{"compound": "LiMgTi4V2N8", "space_group": "#21", "method": "DFT (PBEsol)", "density [g/cm³]": 5.10, "energy above competing phases [meV/atom]": 49, "states at Fermi level [per eV per atom]": 0.32}
{"compound": "CdMn3Ti2O8", "space_group": "#17", "method": "r2SCAN+U", "gain of a spin spiral over the lowest collinear order [meV per magnetic atom]": 0.0, "share of a twist's cost that competing couplings take away [%]": 15, "angle from collinear of the spiral's nearest spins that turn [°]": 0.00, "twist of the spin spiral [° per nm]": 0}
{"compound": "LiFeAlH6", "space_group": "#149", "method": "DFT (r2SCAN)", "computed least direct gap [eV]": 2.08}
{"compound": "NiVO2", "space_group": "#166", "method": "hybrid DFT (HSE06)", "magnetic moment [μB/atom]": 0.00}
{"compound": "La3ScAs4", "space_group": "P63/mmc", "method": "r2SCAN+rVV10", "density [g/cm³]": 5.79, "energy above competing phases [meV/atom]": 158, "cohesive energy [eV/atom]": 5.26, "states at Fermi level [per eV per atom]": 0.03}
{"compound": "OsB", "space_group": "#109", "system": "(105) surface", "method": "DFT (r2SCAN)", "surface energy [J/m2]": 3.27}
{"compound": "Ba3Ir2O9", "space_group": "#167", "system": "(01-12) surface", "method": "DFT (r2SCAN)", "ionization potential [eV]": 5.25}
{"compound": "Mg2VSe4F", "space_group": "Pnnm", "method": "r2SCAN+rVV10", "computed band gap [eV]": 0.67}
{"compound": "FeScSe3", "space_group": "#42", "method": "r2SCAN+rVV10", "magnetic moment [μB/atom]": 0.00}
{"compound": "Cu2ZnMnIn2O6", "space_group": "#6", "method": "spin-polarised G₀W₀@HSE06", "margin from the conduction edge up to the lowest empty d level by G0W0 from HSE06 [eV]": 4.32}
{"compound": "Rb2Li5TlCo6W4O22", "space_group": "#143", "method": "r2SCAN+U", "largest atomic moment [μB]": 2.44, "magnetisation [T]": 0.00, "lead of parallel spins over the best other order [meV per magnetic atom]": -67.6}
{"compound": "Rh(NO3)3", "space_group": "#167", "system": "wavelength: 589", "method": "HSE06 with independent particles", "absorption coefficient at 589 nm on HSE06's bands [per μm]": 0, "electronic permittivity by independent particles on HSE06's bands": 2.81, "Abbe number on HSE06's bands": 20.5}
{"compound": "CeMnFeB6", "space_group": "#44", "system": "(130) surface", "method": "DFT (r2SCAN)", "work function [eV]": 3.84}
{"compound": "LiCuIn2Te4", "space_group": "#82", "method": "DD-r2SCANH with spin-orbit coupling", "excess of the least direct gap over the band gap by DD-r2SCANH [eV]": 0.00}
{"compound": "Cr3Mn2", "space_group": "#113", "method": "r2SCAN+rVV10", "density [g/cm³]": 6.31, "energy above competing phases [meV/atom]": 148, "cohesive energy [eV/atom]": 3.49, "states at Fermi level [per eV per atom]": 0.43}
{"compound": "NiO", "space_group": "#194", "method": "r2SCAN+U", "lead of the best altermagnetic order over the best other [meV per magnetic atom]": -50.6}
{"compound": "MnGeO4", "space_group": "P2/c", "method": "DFT (r2SCAN)", "magnetic moment [μB/atom]": 0.00}
{"compound": "CeLu2MgN4", "space_group": "#65", "method": "DFT (r2SCAN)", "formation energy [eV/atom]": -1.65}
{"compound": "LaCoB4", "space_group": "Pbam", "system": "(001) surface", "method": "DFT (r2SCAN)", "surface energy [J/m2]": 1.62}
{"compound": "AgInS2", "space_group": "#160", "experiment": "AgInS2 (R-3m): volume = 19.76 Å³/atom (diffraction)", "method": "DFT (r2SCAN)", "volume [Å³/atom]": 21.9}
{"compound": "Ti7Ge", "space_group": "#187", "method": "DFT (r2SCAN)", "density [g/cm³]": 5.08, "energy above competing phases [meV/atom]": 99, "cohesive energy [eV/atom]": 4.74, "states at Fermi level [per eV per atom]": 1.07}
{"compound": "Ni2O3", "space_group": "#12", "method": "r2SCAN+U", "remark": "the magnetic order is undecided", "largest atomic moment [μB]": 1.67, "magnetisation [T]": 0.00, "lead of parallel spins over the best other order [meV per magnetic atom]": -55.5}
{"compound": "La12Cu5AlSi3Te3S25", "space_group": "P1", "method": "rev-vdW-DF2", "density [g/cm³]": 4.83, "energy above competing phases [meV/atom]": 47}
{"compound": "GaMoTe2", "space_group": "#12", "method": "r2SCAN+rVV10", "computed least direct gap [eV]": 0.17}
{"compound": "YSi2N3", "space_group": "#32", "method": "DFT (r2SCAN)", "magnetic moment [μB/atom]": 0.00}
{"compound": "Mo2O5", "space_group": "#2", "method": "r2SCAN+U", "largest atomic moment [μB]": 1.50, "magnetisation [T]": 0.00, "lead of parallel spins over the best other order [meV per magnetic atom]": -9}
{"compound": "Ag3ScZrTe5", "space_group": "#160", "method": "r2SCAN+rVV10", "formation energy [eV/atom]": -0.64}
{"compound": "ZnNiPtO4", "space_group": "#74", "method": "r2SCAN+U", "formation energy [eV/atom]": -1.20}
{"compound": "GaO", "space_group": "#58", "method": "r2SCAN+rVV10", "density [g/cm³]": 5.13, "energy above competing phases [meV/atom]": 37, "cohesive energy [eV/atom]": 4.70}
{"compound": "Mn3O5", "space_group": "#2", "method": "r2SCAN+U", "volume [Å³/atom]": 10.3}
{"compound": "WFe5B2", "space_group": "#140", "system": "(110) surface", "method": "DFT (r2SCAN)", "surface energy [J/m2]": 2.21}
{"compound": "Li5Fe3Zr2Ti2O15", "space_group": "#15", "method": "DFT (r2SCAN)", "shear modulus [GPa]": 42, "Young's modulus [GPa]": 111}